First-principles data

formula, space group, case, measured, theory, remark, volume [Å³/atom]
Hf2V3Co, "R-3m, rhombohedral", under uniaxial strain of -1% in the [11-20] direction, -, DFT-PBEsol, -, 15.0
L12 TiIr3, -, -, volume 14.21 Å³/atom (diffraction), DFT-HSE06, -, 14.1
KFeO6Cl, "P312, trigonal", -, -, DFT-HSE06, -, 12.7
Ta2W4Ti, "R-3m, rhombohedral", -, -, EAM (force field), -, 16.7
ordered Ta1.5Nb0.5MoC3, "P3m1, trigonal", -, -, TPSS, -, 11.0
Cd3Zn3S4Te2, "P3m1, trigonal", -, -, DFT-r2SCAN, -, 25.4
RbCdAsBr3Cl3, "P1, triclinic", -, -, DFT-PBEsol, -, 32.8
Sr3CaRu4P4, I4mm, -, -, DFT-PBEsol, -, 22.7
FeO (ferrous oxide), "Cmcm, orthorhombic", -, "FeO (R-3m): volume 10.07 Å³/atom (8 K, diffraction)", DFT-r2SCAN, doubtful: the cell's symmetry or starting geometry may have kept it from a lower structure, 11.2
NbRhSb, F-43m, -, -, DFT (LDA), -, 19.0
Cu3Au-type PtCu3, -, (001)-plane biaxial strain: +1.2%, -, r2SCAN-L, -, 12.9
Ti4CuAl3, "P3m1, trigonal", -, -, DFT-PBEsol, -, 15.8
ordered HfTaSi0.25Ge0.75, "Amm2, orthorhombic", -, -, DFT-r2SCAN, -, 18.1
La3Sb2Se, "P-3m1, trigonal", -, -, WC, -, 31.8
MnIrCu2, "I4/mmm, tetragonal", -, -, DFT-r2SCAN, -, 12.9
Pb3Sn2SeTe4, "I4mm, tetragonal", under uniaxial strain of +2.4% in the [100] direction, -, DFT-PBEsol, -, 31.7
Au2CdGeS3Se, "Cm, monoclinic", -, -, DFT-HSE06, -, 24.2
SnSi3O8, Cmmm, -, -, vdW-DF2, -, 9.5
In2Ga2SSe3, Pm, -3% biaxial strain in the (001) plane, -, HSE06+D3(BJ), -, 24.0
Fr2Na3Br2Cl3, Cm, -, -, DFT-PBEsol, -, 32.2
PtAuAg2, "R3m, rhombohedral", -, -, DFT-r2SCAN, -, 16.6
Li2HgGeS2Te2, "C2, monoclinic", -, -, PBEsol+D3(BJ), -, 23.9
Li5PS, "P4/mmm, tetragonal", -, -, MS0, -, 13.6
BeCd3Te3S, "Cm, monoclinic", -, -, AM05, -, 28.4
Sc3ZrCu2, P4/mmm, -1.2% biaxial strain in the (001) plane, -, PET-OMat-S (machine-learned potential), -, 19.1
BeCuAgGeS4, I-4, -, -, DFT-r2SCAN, -, 18.5
Ta2IrCo3, "R-3m, rhombohedral", -, -, DFT-r2SCAN, "doubtful: the cells may be in different spin or electronic states, so their differences needn't come from the stated change", 13.7
CuSi, Immm, at 10 GPa, -, AM05, -, 12.8
MgSiP2 (magnesium silicon phosphide), "Cm, monoclinic", -, MgSiP2 (I-42d): volume 20.65 Å³/atom (diffraction), BEEF-vdW, -, 21.2
Mg2GeSe4, "Fd-3m, cubic", under 1.5 GPa, -, DFT (LDA), -, 22.1
Cs2BaSrCl6, P4/m, -, -, PET-OMat-S+D3(BJ) (machine-learned potential), -, 37.6
ordered Sn0.4Ge0.3Si0.3, "R3m, rhombohedral", -, -, DFT-HSE06, -, 26.6